Computed values

Task: estimate the r²SCAN+rVV10 result for Ir3Te4 (space group R-3m).
Answer: mass density 11.19 g/cc, E_hull (compound itself excluded from the hull) 203 meV per atom, cohesive energy 4.78 eV/atom and density of states at the Fermi energy 0.37 per eV per atom

Task: estimate the r²SCAN+rVV10 result for ThSe2 (space group Fm-3m).
Answer: magnetic moment 0.00 Bohr magnetons per atom

Task: estimate the r²SCAN result for BaPd3Ga2 (space group P6/mmm).
Answer: mass density 8.56 g/cc, E_hull (compound itself excluded from the hull) -69 meV per atom, cohesive energy 4.11 eV/atom and density of states at the Fermi energy 0.22 per eV per atom

Task: estimate the r²SCAN result for LiVN2 (space group R3m).
Answer: mass density 4.04 g/cc, E_hull (compound itself excluded from the hull) 306 meV per atom, cohesive energy 4.67 eV/atom and density of states at the Fermi energy 0.53 per eV per atom

Task: estimate the r²SCAN+rVV10 result for Na2Y2Sb2O (space group I4/mmm).
Answer: magnetic moment 0.00 Bohr magnetons per atom

Q: What does r²SCAN+rVV10 give for Rb2AgPdCl6 (space group Fm-3m)?
A: The formation energy per atom is -1.41 eV/atom.

Task: estimate the r²SCAN+rVV10 result for NbReO4Cl4 (space group C2).
Answer: computed VBM–CBM gap 1.47 eV

Task: estimate the r²SCAN+rVV10 result for BaSe·2H2O (space group P4mm).
Answer: formation energy per atom -1.42 eV/atom

Task: estimate the r²SCAN0 result for HeCs2SiF6 (space group Immm).
Answer: V/N 19.4 Å^3/atom

Q: What does DD-RSH-CAM with spin-orbit coupling give for ordered GeSe0.5S0.5 (space group Pmn2_1)?
A: The computed VBM–CBM gap is 1.45 eV.
Experiment gives GeSe0.5S0.5 (alloy, Pnma) a band gap of 1.28 eV (optical absorption).

Task: estimate the r²SCAN result for ZrIrP (space group P-62m).
Answer: formation energy per atom -1.19 eV/atom

Q: What does r²SCAN+rVV10 give for KCdP (space group P4/nmm)?
A: The V/N is 25.3 Å^3/atom.

Q: What does r²SCAN+U+rVV10 give for CoWCl5 (space group R3m)?
A: The largest local moment is 2.55 μB, the J_s is 0.00 T and the energy gain of the FM state over the most stable alternative spin configuration is -98.7 meV per magnetic atom.

Q: What does r²SCAN give for FeCo2Ir2 (space group P6_3/mmc)?
A: The magnetic moment is 0.23 Bohr magnetons per atom.

Task: estimate the r²SCAN+U result for BaCo4InO7 (space group F-43m).
Answer: mass density 5.83 g/cc and density of states at the Fermi energy 0.62 per eV per atom

Q: What does r²SCAN give for La2Si2O7 (space group C2/m)?
A: The mass density is 4.58 g/cc and the cohesive energy is 6.80 eV/atom.
When La2Si2O7 (monoclinic, P21/c) is measured, the density is 4.85 g/cm³.

Q: What does r²SCAN give for Lu3O4I (space group P4/mmm)?
A: The mass density is 8.73 g/cc, the E_hull (compound itself excluded from the hull) is 166 meV per atom and the cohesive energy is 6.54 eV/atom.

Q: What does the learned potential PET-OMATPES, at its own relaxed structure and not DFT's give for V2WO6 (space group Fdd2)?
A: The MLIP-relaxed volume is 11.13 Å^3/atom, the formation energy ΔE_f with structures relaxed and evaluated by a machine-learned interatomic potential is -2.372 eV/atom and the machine-learned force field energy above the hull of competing phases at MLFF-optimised geometries is 124 meV per atom.
Measurements on V2WO6 (P42/mnm) find a volume of 10.55 Å³/atom (diffraction).

Task: estimate the r²SCAN+U result for CoFe2TcO6 (space group Pna2_1).
Answer: largest local moment 3.79 μB, J_s 0.43 T and energy gain of the FM state over the most stable alternative spin configuration -224 meV per magnetic atom

Q: What does r²SCAN give for Sr2CrOsO6 (space group R-3)?
A: The O2 release energy is 4.68 eV per molecule and the weight fraction released as O2 in the first step is 6.2 %.

Task: estimate the r²SCAN result for Zr3Al2 (space group P42/mnm).
Answer: largest local moment 0.09 μB, J_s 0.03 T, abs((N_↑ − N_↓)/(N_↑ + N_↓)) at E_F 6 % and energy gain of the FM state over the most stable alternative spin configuration 1 meV per magnetic atom

Q: What does GGA-PBE give for Pd3Pt3Ga2Si (space group P-62m)?
A: The V/N is 15.3 Å^3/atom.

Q: What does r²SCAN give for BaRh3Bi2 (space group P6/mmm)?
A: The computed VBM–CBM gap is 0.00 eV.

Task: estimate the r²SCAN+rVV10 result for Ba2ZnSb2 (space group Ibam).
Answer: Debye average elastic wave velocity (v_m) 2.10 km/s, maximum sound velocity over all directions 3.78 km/s, minimum sound velocity over all directions 1.49 km/s, polycrystalline specific acoustic impedance ρv_L 18.5 MRayl and amorphous limit of the lattice thermal conductivity at 300 K from the Cahill model 0.36 W/m·K

Task: estimate the HSE result for Mg3Br4Cl2 (space group C2/m).
Answer: computed minimum vertical gap between the valence and conduction bands 5.94 eV

Task: estimate the DD-r²SCANH with spin-orbit coupling result for Pb2La2O7 (space group Imma).
Answer: computed VBM–CBM gap 2.05 eV

Q: What does r²SCAN+rVV10 give for CsAuS3 (space group P2_1/c)?
A: The formation energy per atom is -0.56 eV/atom.

Task: estimate the r²SCAN+D4 result for Zr(HPO3)2 (space group P-3m1).
Answer: formation energy per atom -2.33 eV/atom

Task: estimate the GGA-PBE result for CrVO4 (space group Cmmm).
Answer: formation energy per atom -2.14 eV/atom

Task: estimate the r²SCAN+rVV10 result for HgAt (space group I4/mmm).
Answer: magnetic moment 0.00 Bohr magnetons per atom

Task: estimate the r²SCAN result for HfIrBe (space group P6_3/mmc).
Answer: V/N 14.8 Å^3/atom

Q: What does r²SCAN+rVV10 give for AgBiSe2 (space group P3m1)?
A: The elastic shear modulus is 10 GPa and the Young's modulus is 28.3 GPa.